First-principles data

| crystal | space group | case | functional | result | lab value |
|---|---|---|---|---|---|
| Ca2AuBi | Cmcm | - | r2SCAN | magnetic moment 0.00 μ_B/atom | - |
| FeSbSe3 | R3m | - | r2SCAN+rVV10 | formation energy per atom -0.25 eV atom⁻¹ | - |
| Rb2Se3 | Cmc21 | - | HSE06 | calculated band gap 1.57 eV | - |
| RbBiF6 | Fm-3m | - | G0W0 with the Bethe-Salpeter equation (from r2SCAN) | calculated G0W0+BSE optical gap 4.44 eV; G0W0-BSE energy of the first direct exciton 4.44 eV; calculated exciton binding energy Eb accounted for in the optical band gap 4.10 eV | - |
| SrPb2TeO6 | R-3 | gap: HSE06, wavelength: 589, thickness: 500 | r2SCAN with independent particles and HSE06's gap, at 589 nm | refractive index n at 589 nm (below the direct band gap) 2.19; double refraction at 589 nm (if that is longer than the direct-gap wavelength) 0.043 | - |
| Li | P6/mmm | - | PBE | formation energy per atom 0.01 eV atom⁻¹ | - |
| LiYSiO4 | P21/c | - | r2SCAN | formation energy per atom -3.27 eV atom⁻¹ | - |
| CsH3 | R3m | - | an optimally tuned hybrid (PBE-based, with a spin-orbit correction) | offset of the lowest direct gap above the band gap, calculated with the optimally tuned hybrid 0.05 eV | - |
| Li4Sr3Ge2N6 | C2/m | - | r2SCAN | bulk modulus 91 GPa | - |
| Ce8Re13B12 | R-3m | - | PBEsol | probability of the Ce 4f⁰ configuration (Kondo model) 44 %; log₁₀(TK/K) 3.9; mean 4f hybridization function Δ(E) between EF − 3 eV and EF 216 meV | - |
| IrB | P-6m2 | - | PBE | mean atomic volume 10.9 A^3/atom | - |
| NiB | Cmcm | - | r2SCAN | density 7.31 g/cm3; crystal binding energy relative to isolated atoms 5.67 eV atom⁻¹; density of states at the Fermi level 0.26 per eV per atom | density = 7.13 g/cm³ (CrB type) |
| Lu2RuC2 | Pnma | - | PBE | C p-projected N(EF) 0.168 per eV per atom of any kind | - |
| Li10Ir4Ga5 | R-3m | - | r2SCAN | mean atomic volume 13.5 A^3/atom | - |
| CsCoO2 | Cc | - | r2SCAN+U | mean atomic volume 18.1 A^3/atom | - |
| Na3Mn2Cl8 | C2/c | - | r2SCAN+U | calculated band gap 0.00 eV | - |
| U2Mn3Si | P63/mmc | - | r2SCAN | density 11.83 g/cm3; formation energy with respect to competing phases 9 meV/atom; crystal binding energy relative to isolated atoms 4.45 eV atom⁻¹; density of states at the Fermi level 1.11 per eV per atom | - |
| Li2LaAgP2 | P3m1 | - | r2SCAN+rVV10 | mean atomic volume 18.1 A^3/atom | - |
| ThTaO4Cl | P21/m | - | HSE06 | calculated band gap 5.43 eV | - |
| alpha-KNO3 | Pnma | - | HSE06 | calculated band gap 4.96 eV | - |
| EuAg5 | P6/mmm | - | PBE | formation energy per atom -0.19 eV atom⁻¹ | - |
| GaV2O4 | I41md | - | r2SCAN+U | formation energy per atom -2.37 eV atom⁻¹ | - |
| Li2SiO3 | C2/m | - | r2SCAN0 | calculated Eg^dir 10.89 eV; density 3.40 g/cm3; formation energy with respect to competing phases 65 meV/atom | Li2SiO3 (Cmc21): density = 2.52 g/cm³ |
| IrPt3Zn4 | I4/mmm | - | r2SCAN | bulk modulus 206 GPa | - |
| Ca3Ni2Be2P4 | P-3m1 | - | r2SCAN | formation energy per atom -0.95 eV atom⁻¹ | - |
| AuAlTe2 | Ibam | - | r2SCAN+rVV10 | magnetic moment 0.00 μ_B/atom | - |
| RbMnCl4 | Amm2 | - | r2SCAN+U+rVV10 | mean atomic volume 28.2 A^3/atom | - |
| CsCl-type RbCl | - | - | HSE06 | formation energy per atom -2.02 eV atom⁻¹ | RbCl (Fm-3m): formation enthalpy = -104.9 kcal/mol (298 K) |
| KYbSi2O6 | C2/c | - | r2SCAN | mean atomic volume 12.9 A^3/atom | - |
| AsTeCl | P3m1 | - | r2SCAN+rVV10 | calculated band gap 1.29 eV | - |
| B2As | C2/m | - | r2SCAN | mean atomic volume 13.1 A^3/atom | - |
| hexagonal PdTe | - | compare: mixture | PBEsol | volume calculated with the PBEsol functional 21.02 A^3/atom; PBEsol formation energy -0.379 eV atom⁻¹ | volume = 21.17 Å³/atom (diffraction), formation enthalpy = -37.7 kJ/mol (kotulskite, 298.15 K) |